DFT results

Sc2RuIn (P4/mmm) by r2SCAN → In 5p electron count per atom (filled states) 2.5, occupied In 5p band centre relative to EF -2.52 eV
Zr2VPt (P4/mmm) by r2SCAN → largest magnetic moment from the spin density integrated over an atomic sphere 1.88 μB
Tl4HgPu3O12 (Im-3m) by r2SCAN → valence-band effective DOS at 300 K 4.1e+19 cm⁻³, ΔE to next VB (same spin) 0.21 eV, absolute VBM↑–VBM↓ separation 0.79 eV
Sc6Pt2Ga (Immm) by r2SCAN → Sc 3d PDOS at EF (states/eV/Sc atom) 0.89, Pt 5d PDOS at EF (states/eV/Pt atom) 0.10, Ga 4s PDOS at EF (states/eV/Ga atom) 0.008, Ga 4p PDOS at EF (states/eV/Ga atom) 0.16
C8H8Br2N2OSTe (P-1) by r2SCAN+rVV10 → C 2p electron count per atom (filled states) 2.8, DOS-weighted average of E − E_VBM over occupied C 2p states -5.44 eV, H 1s electron count per atom (filled states) 0.6, DOS-weighted average of E − E_VBM over occupied H 1s states -5.92 eV, O 2p electron count per atom (filled states) 4.8, DOS-weighted average of E − E_VBM over occupied O 2p states -3.26 eV
AuSO4 (Pbca) by r2SCAN+rVV10 → V/N 14 Å^3/atom; vs experiment: volume = 14.71 Å³/atom (diffraction)
PdSb2S4 (P21/c) by r2SCAN+rVV10 → b-axis hole effective mass 0.35 m_0, mh* along [101] 0.45 m_0, hole effective mass at 20° from [10−1] 2.0 m_0
TiPd6Al2 (C2/m) by r2SCAN → plasma frequency 3.91 eV, rms electron group velocity at EF 4.43 ×10⁵ m/s, product of electrical resistivity ρ and carrier mean free path λ 15.4 ×10⁻¹⁶ Ω m², smallest principal plasma frequency 3.42 eV, ωp,max 4.15 eV, resistivity × MFP along the best axis 14.1 ×10⁻¹⁶ Ω m²
RbCm2F8 (C2/m) by r2SCAN → total moment μ_tot 13 μB per formula unit, saturation magnetisation μ_0M_s 0.89 T, spin polarization of the density of states at the Fermi level 100 %
AuInSnS3 (Cmcm) by r2SCAN → average Bader charge of Au 0.01 e, average Bader charge of In 1.44 e, average Bader charge of Sn 1.13 e, average Bader charge of S -0.86 e
TiSe (P-6m2) by r2SCAN → average Bader volume per Ti atom 11.7 Å^3, average Bader volume per Se atom 22.5 Å^3
Cs3TlTh2Te6 (C2/m) by r2SCAN+rVV10 → average Bader volume per Cs atom 41.3 Å^3, average Bader volume per Tl atom 33.9 Å^3, average Bader volume per Th atom 24.8 Å^3, average Bader volume per Te atom 51.0 Å^3
HfNi2As (P63/mmc) by r2SCAN → elastic stiffness constant C11 288 GPa, elastic stiffness constant C12 172 GPa, elastic stiffness constant C13 111 GPa, elastic stiffness constant C33 275 GPa, elastic stiffness constant C44 80.3 GPa
CdGa2TeSe3 (P1) by r2SCAN → r2SCAN-calculated gap in the absence of spin-orbit effects 1.78 eV
Cu4O(PO4)2 (P-1) by r2SCAN+U → formation enthalpy -1.6 eV atom⁻¹
Ti3V2B6 (Cmmm) by r2SCAN → σ_abs/V for a small spherical nanoparticle in water at λ = 400–700 nm 11 μm²/μm³, σ_abs/V for a small spherical nanoparticle in water at λ = 700–1350 nm 5.5 μm²/μm³
ScVPd6 (P4/mmm) by r2SCAN → shear modulus G 75.3 GPa, elastic modulus (E) 197 GPa, Poisson ratio (ν) 0.31, ρ_calc 10.1 g/cc, bulk modulus B 171 GPa, elastic anisotropy index Aᵁ 0.69
C13H22O2 (Cc) by r2SCAN+rVV10 → average Bader volume per C atom 8.7 Å^3, average Bader volume per H atom 6.3 Å^3, average Bader volume per O atom 15.6 Å^3
ScCoGa2 (Cmcm) by r2SCAN → net spin moment 0.0 μB/atom
ScMnNiP2 (I-4m2) by r2SCAN → magnitude of the Mn quadrupole coupling constant 12.7 MHz, frequency of the uppermost Mn NQR line 3.82 MHz, Ni-site Vzz 0.87 ×10²¹ V/m², asymmetry parameter of the electric field gradient at Ni 0.00, magnitude of the Ni quadrupole coupling constant 3.42 MHz, frequency of the uppermost Ni NQR line 1.71 MHz
K2LaNb5O15 (P4/mbm) by r2SCAN → average Bader charge of K 0.88 e, average Bader charge of La 2.19 e, average Bader charge of Nb 2.92 e, average Bader charge of O -1.24 e
K3Cd2SbO6 (C2/m) by r2SCAN → energy spacing of the two uppermost valence bands 0.02 eV
BaCuBiAs (P4/nmm) by r2SCAN+rVV10 → Bi 6p electron count per atom (filled states) 3.6, occupied Bi 6p band centre relative to EF -2.19 eV, As 4s electron count per atom (filled states) 1.8, occupied As 4s band centre relative to EF -10.74 eV, As 4p electron count per atom (filled states) 4.5, occupied As 4p band centre relative to EF -2.64 eV
KNa2GdBr6 (R3) by r2SCAN+rVV10 → energy above the convex hull 33 meV atom⁻¹, cohesive energy 3.59 eV atom⁻¹, ρ_calc 3.70 g/cc
Na2SnO3 (C2/c) by r2SCAN shifted to the HSE06 gap → absorption threshold for vertical transitions at α = 1 μm⁻¹ 4.56 eV, calculated onset energy in excess of the band gap Eg 0.17 eV, absorption threshold for vertical transitions at α = 10 μm⁻¹ 5.02 eV, direct absorption coefficient at 589 nm 0.00 per μm, ideal solar cell efficiency for a 0.5 μm thick absorber with direct absorption only 0.0 %
Hf2MnFe5B2 (P4/mbm) by r2SCAN → plasma frequency 2.66 eV, rms electron group velocity at EF 2.52 ×10⁵ m/s, product of electrical resistivity ρ and carrier mean free path λ 22.6 ×10⁻¹⁶ Ω m², smallest principal plasma frequency 1.75 eV, ωp,max 3.88 eV, resistivity × MFP along the best axis 11.6 ×10⁻¹⁶ Ω m²
Mo4GaSnC2 (P-6m2) by r2SCAN → formation enthalpy 0.0 eV atom⁻¹
Fr2TlCoF6 (Immm) by r2SCAN+U → formation enthalpy -2.5 eV atom⁻¹
Au5Zn2 (Ibam) by r2SCAN → plasma frequency 5.95 eV, rms electron group velocity at EF 9.64 ×10⁵ m/s, product of electrical resistivity ρ and carrier mean free path λ 14.4 ×10⁻¹⁶ Ω m², smallest principal plasma frequency 5.26 eV, ωp,max 6.34 eV, resistivity × MFP along the best axis 13.2 ×10⁻¹⁶ Ω m²
Na7O2I3 (I4/mmm) by r2SCAN → energy above the convex hull 0.0 meV atom⁻¹, cohesive energy 2.86 eV atom⁻¹, ρ_calc 3.48 g/cc, E_form (SOC) -1.438 eV atom⁻¹
Li4B9S9 (P-1) by r2SCAN with spin–orbit coupling → r²SCAN energy gap with spin-orbit interaction 3.01 eV
Sr3Pt2Ge2 (Immm) by r2SCAN → ε2 at 3 eV excluding the intraband (Drude) term 7.6, ε2 at 5 eV excluding the intraband (Drude) term 5.0